Computed values

- CrNiF6 (No. 148): vdW-DF-cx maximum local spin moment 1.905 μ_B
- SrCo2O3 (Cmmm), +1.12% shear strain between [001] and [010]: HSE03 (remark: doubtful) maximum local spin moment 1.711 μ_B
- Ca2MnO3 (No. 71), +3.6% uniaxial deformation along [010]: DD-r2SCANH maximum local spin moment 4.585 μ_B
- HfTiVS6 (No. 156): LDA maximum local spin moment 0.970 μ_B
- W2MnTe4Se2 (No. 156): PBEsol+SOC (remark: not the ground state) maximum local spin moment 2.930 μ_B, highest atom-resolved orbital moment mL in absolute value 0.068 μ_B
- langasite-type Sr3Fe3Si2NbO14, ↑↑↓: PBEsol+U (remark: doubtful: differences from other cells or methods may come from unequal k-meshes, smearings or other settings) maximum local spin moment 3.727 μ_B; vs expt.: Sr3Fe3Si2NbO14 (P321): ordered moment = 3.87 μB (for Fe, 1.8 K, neutron powder diffraction)
- A-type Gd2O3, +0.5% (10-10) biaxial strain: optB86b-vdW+U+SOC maximum local spin moment 6.801 μ_B, highest atom-resolved orbital moment mL in absolute value 0.008 μ_B
- ScMn2 (Fd-3m): PBEsol+SOC (remark: doubtful) maximum local spin moment 0.188 μ_B
- C8H12Cl4N4O2V2 (P-1), at 2 GPa: rVV10 maximum local spin moment 0.670 μ_B
- Mn2NiO8 (No. 147), ↑↑↓: r2SCAN+rVV10 maximum local spin moment 1.429 μ_B, total energy relative to the ferromagnetically initialised calculation -0.086 meV per Ni atom
- BaFeSbO6 (P312): HSE06 maximum local spin moment 2.860 μ_B, median energy of optical transitions 6.253 eV
- C36H22Br3N10 (No. 2): rVV10 maximum local spin moment 0.005 μ_B
- BaLiNiF6 (No. 5): PBEsol maximum local spin moment 0.763 μ_B
- Sm2ZnSi (P4/mmm): PBEsol+SOC maximum local spin moment 5.404 μ_B, highest atom-resolved orbital moment mL in absolute value 1.694 μ_B
- CaCoS2O8 (C2/m), +0.5% uniaxial strain along [100]: BEEF-vdW maximum local spin moment 2.666 μ_B
- HfVO4 (No. 12): MGGAC maximum local spin moment 1.026 μ_B
- ilmenite-type NiTiO3: r²SCAN maximum local spin moment 1.644 μ_B; vs expt.: ordered moment = 2.3 μB (for Ni, neutron diffraction)
- Rb3MnO4 (No. 121), at 1 GPa: PBEsol maximum local spin moment 1.392 μ_B
- ScMnCl5 (C2/c), spins parallel: PBEsol maximum local spin moment 4.082 μ_B
- MgMnSe2 (No. 115), at 1.5 GPa: LMBJ maximum local spin moment 4.244 μ_B
- FeAsO4 (C2): HSE06 maximum local spin moment 4.165 μ_B; vs expt.: FeAsO4 (P21/c): ordered moment = 4.01 μB (for Fe, 4.2 K, time-of-flight neutron powder diffraction)
- MnIn2SnO6 (No. 146), +3% biaxial strain in (10-10), no Poisson relaxation: HSE06 maximum local spin moment 4.601 μ_B
- NaLi2MoO4 (No. 121): MN15-L maximum local spin moment 0.807 μ_B
- C4H10Br2CuN10 (No. 2), at 2 GPa: LDA maximum local spin moment 0.472 μ_B